Calculated properties

compound, space group, system, functional, remark, computed energy band gap [eV], measured
MgSnO2, P4mm, -, r2SCAN+rVV10, -, 1.69, -
sinoite (disilicon dinitride oxide), -, under biaxial strain of -1.5% in the (010) plane, r2SCAN, -, 5.82, -
CaZn3O4, Amm2, -, HSE06@PBE, -, 2.89, -
In2AlSb2As, P3m1, +2.4% biaxial (0001) strain at constant perpendicular cell length, PBE0, -, 0.00, -
rocksalt magnesium selenide, Fm-3m, -, HSE06+D3(BJ), -, 2.70, "MgSe (zincblende, F-43m): band gap 4.0 eV"
paraelectric lithium niobate, -, -, HSE06@PBE, -, 4.44, LiNbO3 (R3c): band gap 4.0 eV (approximate)
Ti3GeO8, P4/mmm, at the lattice parameters of Hf3GeO8, r2SCAN, -, 0.31, -
TiGe, F-43m, at the lattice parameters of SnGe, HSE06, -, 0.85, -
Mn2FeCo, P4mm, under biaxial strain of -0.75% in the (110) plane, PW91, -, 0.00, -
NiCu3Al4, P4/mmm, under biaxial strain of -1.5% in the (110) plane, vdW-DF-C09, -, 0.00, -
Cd5ZnSe6, R3, -, HSE06@PBE, -, 1.53, -
In5P2As3, R3m, -, HSE06, -, 0.49, "In5P2As3 (alloy, F-43m): band gap 0.79 eV (film, 77 K, photoluminescence)"
Au3NbSe4, P-43m, -, HSE06, -, 1.25, -
Pt4S4Se3Te, P3m1, -, LDA, -, 0.00, -
ZrSnS4, P-3m1, at the lattice parameters of ZrSnSe4, HSE06, -, 1.89, -
hexagonal zinc telluride, P63mc, under biaxial strain of +2.4% in the (0001) plane, HSE06, -, 1.62, "ZnTe (P63mc): band gap 2.3 eV (nanostructure, micro-photoluminescence of single nanowires at room temperature)"
B1 silicon carbide, -, -, PW91, -, 0.00, "SiC (hexagonal, c = 1.5117 nm, P63mc): band gap 2.86 eV (300 K)"
MnNi2Sb, P42/mmc, -, LDA, not the ground state, 0.00, -
hexagonal cadmium selenide, -, +3% axial strain along [0001] at fixed cross-section, PBE, -, 0.55, unstrained CdSe (P63mc): band gap 1.7 eV (300 K)
ZrRuN2, R-3m, -3% uniaxial strain along [11-20], LDA (VWN), -, 0.16, -
alumina (Al2O3), R3m, uniaxially strained by +2.4% along [0001], HSE06@PBE, -, 5.93, unstrained Al2O3 (phase not stated): band gap 9.0 eV
trigonal Se, P3221, -, HSEsol, -, 1.05, band gap 1.74 eV
KLaTi2O6, Amm2, +3.38% shear strain between [100] and [001], PBE, -, 2.13, -
Ga3NAs2, P3m1, -, PBE, -, 0.00, -